According to PET-OMat-S (machine-learned potential), CuRhO₂ (space group I4₁/amd) has a volume per atom of 10.8 Å³/atom. When CuRhO2 (R-3m) is measured, the volume is 11.71 Å³/atom (diffraction).